{"formula": "Ga₂GeSe", "sg": "I-42d", "xc": "evGW0 from r2SCAN", "evGW0 direct band gap [eV]": 1.41}
{"formula": "KInSe2", "sg": "I-42d", "xc": "evGW0 from r2SCAN", "evGW0 direct band gap [eV]": 2.94, "expt.": "KInSe2 (C2/c): optical gap 2.71 eV (at an unstated temperature, from a Tauc plot of absorption, on a film)"}
{"formula": "MgZn₂S₃", "sg": "Cmc2₁", "xc": "evGW0 from r2SCAN", "evGW0 direct band gap [eV]": 4.60}
{"formula": "Mg₃TeSe₂", "sg": "Cc", "xc": "evGW0 from r2SCAN", "evGW0 direct band gap [eV]": 4.27}
{"formula": "TiSn3O8", "sg": "Cmmm", "xc": "evGW0 from r2SCAN", "evGW0 direct band gap [eV]": 4.62}
{"formula": "Mg4Se3S", "sg": "R3m", "xc": "evGW0 from r2SCAN", "evGW0 direct band gap [eV]": 4.88}
{"formula": "calcium magnesium nitride", "sg": "P-3m1", "xc": "evGW0 from r2SCAN", "evGW0 direct band gap [eV]": 3.92, "expt.": "band gap 3.2 eV (trigonal P-3m1, powder, 300 K, diffuse reflectance)"}